Crystal  Space group  System  Functional  Remark  Result  measured
ordered In0.5Al0.5GaO3  No. 146  -  DFT-LDA  -  E_mix (ref. InGa3O6 and InAl3O6, both R3) 2.458 meV per atom  -
TiIrO4  No. 65  neutral iridium vacancy, supercell of 24 atoms  LAK  -  DOS near EF (about ±0.4 eV) 0.503 states/eV per atom  -
ordered Hf0.25Zr0.25Ti0.5O2  No. 119  -  r2SCAN meta-GGA  -  computed largest Eg near the Fermi energy 3.870 eV; computed E_gap (HOMO-LUMO) 3.870 eV  -
TiSiC2  No. 1  neutral carbon vacancy (site 7 of 8), supercell of 48 atoms  DFT (PBE)  doubtful: the moment doesn't fit the electron count, so bands are partly filled on this k-mesh  computed largest Eg near the Fermi energy 0.317 eV; computed E_gap (HOMO-LUMO) 0.000 eV  -
ScPb2BiO6  Amm2  -  r2SCAN meta-GGA  -  a-axis lattice constant 8.297 Å; unit-cell parameter b 5.921 Å; cell parameter along the c axis 5.976 Å; density 8.646 g/cm³; average nearest-neighbour interatomic distance 2.128 Å; mean nearest-neighbour (NN) distance of bismuth for a coordination number of 4 2.068 Å  -
BiSbSe2Te  -  nanosheet  r2SCAN meta-GGA  -  valence band maximum below the vacuum level 5.72 eV  -
ordered Mo0.5W0.5Si2  No. 65  (010) surface, 11.7 Å thick film  SCAN  -  work function φ 4.59 eV  -
rock-salt LiBr  No. 225  (001) surface, 8.1 Å thick film  SCAN  doubtful: it includes the strain energy of another functional's geometry  surface energy per unit area 0.16 J m-2  -
Na2Ta2S5O  No. 139  -  SevenNet-l3i5 (machine-learned potential)  -  Voigt–Reuss–Hill shear modulus 34.79 GPa; E_Hill 93.50 GPa; highest Γ-point phonon frequency of the simulation cell 744.2 cm-1  -
Cd2HgS3  No. 156  neutral mercury antisite on the cadmium site (site 2 of 2), biaxially strained by -1% in the (0001) plane ({111} in cubic notation), cell of 24 atoms, elemental reference states  PBEsol+D3  doubtful: it includes the strain energy of another functional's geometry  E_f 0.84 eV  -
In2GaAlSb3As  Pm  -  PET-OMAD-S (machine-learned potential)  -  E_form -0.11 eV atom⁻¹  -
Zr2InC MAX phase  -  -  r2SCAN meta-GGA  -  a-axis lattice constant 3.362 Å; cell parameter along the c axis 15.04 Å  a = 3.34, c = 14.91 Å (MAX phase)
Cs2SnF6  No. 164  -  DFT (PBE)  -  density 4.404 g/cm³; average nearest-neighbour interatomic distance 2.285 Å; a-axis lattice constant 6.451 Å; cell parameter along the c axis 5.214 Å; mean nearest-neighbour (NN) distance of cesium for a coordination number of 12 3.292 Å  -
Ge  Ia-3  neutral Ge vacancy, 32-atom cell, from the pure elements  r2SCAN meta-GGA  -  E_f 1.49 eV  Ge (Fd-3m): vacancy formation energy = 2 eV (from quenched-in acceptor attributed to vacancy, quenching)
Hf2CuZnSi4  P-4m2  Ga substituting for Zn, 1 in 4  DFT (PBEsol)  -  a-axis lattice constant 3.669 Å; cell parameter along the c axis 8.930 Å; avg. dopant–NN distance (8 neighbors) 2.558 Å; ΔV_atom/V_atom 0.198 %  -
MgZn2O3  No. 146  indium incorporated on the zinc sublattice (site 2 of 2), on 1 of 8 sublattice sites  DFT (PBEsol)  -  substitution energy 1.03 eV  -
Ga7AlP6Sb2  Pm  neutral Ga-on-Sb antisite (next to 2 Al and 2 Ga), 32-atom cell, from the pure elements  MACE-MPA-0 (machine-learned potential)  -  E_f 0.73 eV  -
InSb  -  (110)-oriented film, slab thickness of about 12 Å  DFT (PBEsol)  -  valence band maximum below the vacuum level 4.57 eV  -
ordered Ga0.75Al0.25N  No. 12  (010) surface, 7.5 Å thick film  PET-OMat-S (machine-learned potential)  -  surface energy per unit area 2.00 J m-2  -
Na2O  No. 225  (111) surface, 9.6 Å thick film  DFT (PBEsol)  -  valence band maximum below the vacuum level 3.10 eV  -
Mg12Zn12S11ClSe12  P3m1  -  DFT (PBE)  doubtful  maximum local spin moment 0.018 Bohr magnetons  -
ScAlO3  R-3  (11-20) surface, 7.5 Å film  r2SCAN meta-GGA  -  surface energy per unit area 1.69 J m-2  -
Hf2ZrS5Te  No. 8  -  PBE+D3(BJ)  doubtful  DOS near EF (about ±0.2 eV) 0.098 states/eV per atom  -
ordered SbTe0.5Se0.5  No. 156  chlorine incorporated on the selenium sublattice (site 1 of 3), on 1 of 12 sublattice sites  PBE+D3(BJ)  -  a-axis lattice constant 4.211 Å; cell parameter along the c axis 22.69 Å; avg. dopant–NN distance (3 neighbors) 2.924 Å; ΔV_atom/V_atom 0.334 %  -
C15 LuFe2  -  copper incorporated on the iron sublattice, Cu doping level: 25%  DFT (PBE)  -  DOS near EF (about ±0.4 eV) 1.021 states/eV per atom; spin polarisation near the Fermi level -41.77 %; net magnetic moment of the simulation cell (spin only) 4.869 Bohr magnetons; maximum local spin moment 1.913 Bohr magnetons  -
GeO2  P6422  -  HSE06@PBE  -  computed Eg 5.13 eV  GeO2 (amorphous): optical gap = 5.6 eV (absorption edge, fused glass)
Cs4Au7Sn2  No. 166  -  r2SCAN meta-GGA  -  a-axis lattice constant 6.931 Å; cell parameter along the c axis 29.68 Å  a = 6.844, c = 29.233 Å (diffraction)
TaSeSI2  -  nanosheet  DFT (PBE)  -  computed Eg 1.33 eV  -
ScIrAs  No. 157  neutral native iridium interstitial, 27-atom cell, chemical potentials of the pure elements  PET-MAD-S 1.6 (machine-learned potential)  -  E_f 3.01 eV  -
ordered Si0.5Ge0.5  No. 53  (100) surface, d_slab = 7.9 Å, hydrogen termination  HSE06@PBE  -  CBM depth below vacuum 3.20 eV  -
NaBaP  No. 189  (10-10) surface, 20.4 Å thick film  B3LYP  -  computed Eg 1.43 eV  -
rock-salt ZrN  -  neutral zirconium vacancy, supercell size: 32 atoms, chemical potential limit: N-rich  r2SCAN meta-GGA  -  E_f -1.09 eV  -